Computed values

## SnGe3 [P3m1], +3% shear strain between [1-100] and [0001]
PBE results
computed Eg: 0.00 eV

## orthorhombic InGaAsBi [Pmm2, orthorhombic], using the InGaAsSb cell parameters
PBEsol results
Voigt–Reuss–Hill shear modulus: 19.46 GPa
VRH Young's modulus: 52.64 GPa

## rhombohedral YAl3O6 [R3, rhombohedral], uniaxial strain ε = +1.6% along [0001]
GLLB-SC results
computed smallest direct gap: 8.722 eV

## β1-trinickel silicide
PBE results
polycrystalline Poisson's ratio ν (Hill average): 0.288
longitudinal acoustic velocity (polycrystalline average): 6.703 km s⁻¹
speed of sound (shear waves, polycrystal): 3.659 km s⁻¹
Debye temperature ΘD from the average sound velocity: 550.1 K

## Ag3VO4 [C2/c], -1.5% biaxial strain in the (001) plane
PBEsol results
lowest zone-centre optic mode frequency (negative when imaginary): 42.71 cm-1

## hcp Ag [P63/mmc], +1.5% biaxial strain in the (0001) plane
PET-OMat-S (machine-learned potential) results
strain energy Es: 3.332 meV/atom
⟨σ∥⟩ (tension positive): 1.872 GPa

## rock-salt sodium fluoride
LDA results
computed Eg: 6.41 eV
expt.: band gap 11.5 eV

## tetragonal tellurium dioxide [P42/mnm, tetragonal]
PBEsol results
formation energy from the elements: -0.92 eV per atom
expt.: TeO2 (P41212): formation enthalpy -77.1 kcal/mol (298 K)

## monoclinic Ag3In2CoO6 [C2/m, monoclinic]
PET-OMAD-S (machine-learned potential) results
Voigt–Reuss–Hill shear modulus: 36.69 GPa
VRH Young's modulus: 100.8 GPa
polycrystalline Poisson's ratio ν (Hill average): 0.373
longitudinal acoustic velocity (polycrystalline average): 4.949 km s⁻¹
speed of sound (shear waves, polycrystal): 2.225 km s⁻¹
Debye temperature ΘD from the average sound velocity: 316.0 K

## indium monoselenide, freestanding sheet, in-plane uniaxial ε = -1.2%, ⊥ shortest lattice translation
PBEsol results
VBM depth below vacuum: 6.01 eV

## BeIBr [Ima2]
PET-OMAD-S+D3(BJ) (machine-learned potential) results
V/N: 27.7 Å3/atom

## monoclinic CrFeCl4 [Cm, monoclinic], using the CrFeBr4 cell parameters
vdW-DF2 results
D(E) averaged from about 0.2 eV below to about 0.2 eV above EF: 0.716 states/eV per atom
degree of spin polarisation around EF: -62.39 %
largest atomic spin magnetic moment: 3.925 Bohr magnetons

## rhombohedral lithium hexafluorobismuthate [R-3, rhombohedral]
PET-MAD-S 1.6 (machine-learned potential) results
V/N: 13.2 Å3/atom
expt.: volume 13.55 Å³/atom (diffraction)

## WZrS2Te2 [P-6m2], +1% biaxial strain in the (0001) plane
LDA results
D(E) averaged from about 0.2 eV below to about 0.2 eV above EF: 0.403 states/eV per atom

## HfTe5, sheet, +1.5% biaxial strain in its plane
PBE results
strain energy Es: 3.675 meV/atom
mean in-plane stress (σxx + σyy)/2 (negative in compression): 0.969 N/m

## beta-quartz germanium dioxide [P6222, hexagonal]
rigid-ion Morse (force field) results
V/N: 17.1 Å3/atom
expt.: GeO2 (P42/mnm): volume 9.21 Å³/atom (diffraction)

## 3C-SiC [F-43m], +0.5% biaxial strain in the (111) plane
PBEsol results
lowest zone-centre optic mode frequency (negative when imaginary): 776.3 cm-1

## hexagonal chromium disilicide, uniaxial strain ε = +2% along [0001]
PBEsol results
lowest zone-centre optic mode frequency (negative when imaginary): 203.9 cm-1

## rhombohedral Cu2AsBr [R3m, rhombohedral]
PBE+D3 results
formation energy from the elements: -0.02 eV per atom

## B1 lithium chloride, +2% (001) biaxial strain, out-of-plane dimension fixed
r²SCAN results
strain energy Es: 3.191 meV/atom
⟨σ∥⟩ (tension positive): 1.444 GPa

## monoclinic Mg2Zn2STe3 [Pm, monoclinic]
PBEsol results
directionally averaged hole effective mass (harmonic mean): 0.298 m0

## CuPt-ordered GaAlAs2 [R3m]
HSE06 results
computed Eg: 1.51 eV

## cubic Cd3In [Pm-3m, cubic], using the Ag3In cell parameters
PBE results
mean nearest-neighbour distance: 2.995 Å
⟨d⟩ from the Cd site to its 12 NNs: 2.995 Å

## SnAsSe3, freestanding sheet
LDA results
computed Eg: 0.63 eV